Calculated properties

| formula | space group | system | method | remark | result | expt. |
|---|---|---|---|---|---|---|
| Mg3Ni2In2 | R-3m | (11-20) surface, 11.2 Å film | PET-OMat-S (machine-learned potential) | - | surface energy γ 0.9 J/m2 | - |
| monoclinic Pt<sub>3</sub>S<sub>3</sub>TeSe<sub>2</sub> | #8 | - | r2SCAN+D3(BJ) | - | heat of formation -0.5 eV per atom | - |
| AlSb | F-43m | Mo substituting for Al, 1 in 16 | r2SCAN+D3(BJ)-ATM | - | net spin magnetic moment per cell 1 μB; maximum site-projected spin moment 0.909 μB | - |
| trigonal ScPdSi | #157 | - | r²SCAN | - | lattice parameter a 6.565 Å; unit cell dimension c 3.942 Å | - |
| monoclinic BaBi<sub>2</sub>As | #12 | - | revTPSS | - | electronic DOS in a window of about ±0.4 eV centered on the Fermi energy 0.284 states/eV per atom | - |
| Rb3NaRu2O8 | P-3m1 | - | r²SCAN | - | maximum site-projected spin moment 0.904 μB | - |
| hexagonal SnSiO<sub>4</sub> | #173 | - | DD-RSH-CAM | - | computed VBM–CBM gap 8.2 eV | - |
| cubic BaFeO<sub>3</sub> | #221 | - | PBEsol | - | lattice parameter a 3.884 Å | a = 3.97 Å (cubic perovskite, powder) |
| LaMgPd₄Sc₂ | R3̄m, no. 166 | point defect Ti_{Sc}, 1-in-8 replacement | PBEsol | - | substitution energy E<sub>sub</sub> 0.9 eV | - |
| hexagonal ScMoC<sub>2</sub> | #194 | (11-20) surface, 4.7 Å film | PBEsol | - | computed VBM–CBM gap 0.0 eV | - |
| tetragonal Ta<sub>3</sub>VW<sub>2</sub> | #123 | - | PBEsol | without LO-TO splitting | highest phonon wavenumber at q = 0 (without LO–TO splitting) 241 cm^-1 | - |
| orthorhombic Co<sub>2</sub>Ni<sub>2</sub>GeSi<sub>3</sub> | #42 | (110) surface, 11.0 Å film | r²SCAN | doubtful: it includes the strain energy of another functional's geometry | surface energy γ 1.3 J/m2 | - |